{"formula": "ordered In0.5Ga0.25Al0.25N", "sg": "P3m1, #156", "case": "P3m1 configuration, 10% heteroatomic pairs", "xc": "MACE-MPA-0+D3(BJ) (machine-learned potential)", "ΔE relative to the P3m1 ordered structure (40% unlike pairs) [meV atom⁻¹]": 10.10}
{"formula": "InBN2", "sg": "P3m1, #156", "xc": "SevenNet-l3i5 (machine-learned potential)", "V/N [Å^3/atom]": 10.8}
{"formula": "D022 NbGa3", "observed": "volume 15.69 Å³/atom (diffraction)", "xc": "PET-MAD-S 1.6 (machine-learned potential)", "V/N [Å^3/atom]": 15.7}
{"formula": "CaTa2O6", "sg": "P4_2/mnm, #136", "xc": "DFT-PBE", "theoretical direct gap E_g,dir [eV]": 2.606}